Computed values

We ran DFT-HSE06 on KN3 (P4/mmm) and found that its volume per atom is 17.9 Å³ per atom. Measurements on KN3 (I4/mcm) find a volume of 16.62 Å³/atom (diffraction). When AlAsC2Mo4 (P-6m2) is calculated with DFT-r2SCAN, the volume per atom is 13.4 Å³ per atom. When Pd2Ta5 (I4/mmm) ((001) in-plane biaxial strain of +0.8%) is calculated with OFR2, the volume per atom is 17.0 Å³ per atom. We ran HSE12 on Ge2Sn (P-3m1) ((0001) in-plane biaxial strain of +0.5%) and found that its volume per atom is 26.8 Å³ per atom. We ran DFT-r2SCAN on Zr4Ag4Al3Ga (Imm2) and found that its volume per atom is 18.5 Å³ per atom. When GaH12NSn3 (R3m) is calculated with rVV10, the volume per atom is 14.4 Å³ per atom. We ran SevenNet-0 (machine-learned potential) on Mo3V5 (Cmmm) (remark: doubtful: it relaxed to a cell whose proportions differ from the given one's by over 8%) and found that its volume per atom is 14.4 Å³ per atom. When CuFTeZn (P4/nmm) is calculated with SCAN+rVV10, the volume per atom is 15.9 Å³ per atom. We ran PET-OMAD-S (machine-learned potential) on stannite CdCu2SiTe4 (I-42m) and found that its volume per atom is 27.5 Å³ per atom. When HfNTi (P4/nmm) is calculated with WC, the volume per atom is 13.5 Å³ per atom. When OSe2VY (C2/m) (at a pressure of 2.5 GPa) is calculated with MACE-MPA-0 (machine-learned potential), the volume per atom is 18.3 Å³ per atom. When AlCe2O6Ti (R-3) is calculated with DFT-PBEsol, the volume per atom is 11.2 Å³ per atom. When Ba3Bi2 (P-3m1) is calculated with HSE12s, the volume per atom is 46.8 Å³ per atom. We ran MACE-MPA-0 (machine-learned potential) on B20 PtAl (P213) (+2.4% uniaxial strain along [111]) and found that its volume per atom is 14.8 Å³ per atom. When BiCa4IS2 (I4/mmm) is calculated with DFT (LDA), the volume per atom is 26.9 Å³ per atom. When Hf2Se6Sn (R-3) is calculated with rVV10, the volume per atom is 26.5 Å³ per atom. When L12 Pt3Sn (Pm-3m) is calculated with optPBE-vdW, the volume per atom is 17.0 Å³ per atom. Measurements on it find a volume of 16.00 Å³/atom (diffraction). We ran r2SCAN+rVV10+SOC on Ag3Cu5 (Amm2) and found that its volume per atom is 13.5 Å³ per atom. When AlMn3 (Fm-3m) is calculated with r2SCAN+rVV10 (remark: not the ground state; doubtful), the volume per atom is 14.4 Å³ per atom. When zinc-blende GaAs (F-43m) is calculated with GFN1-xTB (tight binding), the volume per atom is 24.1 Å³ per atom. Experimentally, it has a volume of 22.59 Å³/atom (diffraction). When MgN2Zr (R-3m) is calculated with optB88-vdW, the volume per atom is 11.7 Å³ per atom. We ran DFT-PBEsol on FHgK (P4/nmm) and found that its volume per atom is 23.5 Å³ per atom. We ran r2SCAN+D3(BJ) on S3Zr (P21/m) (uniaxial strain ε = -1% along [100]) and found that its volume per atom is 20.7 Å³ per atom. When Al2As2In4NSb3 (Pm) is calculated with DFT-PBEsol, the volume per atom is 26.6 Å³ per atom.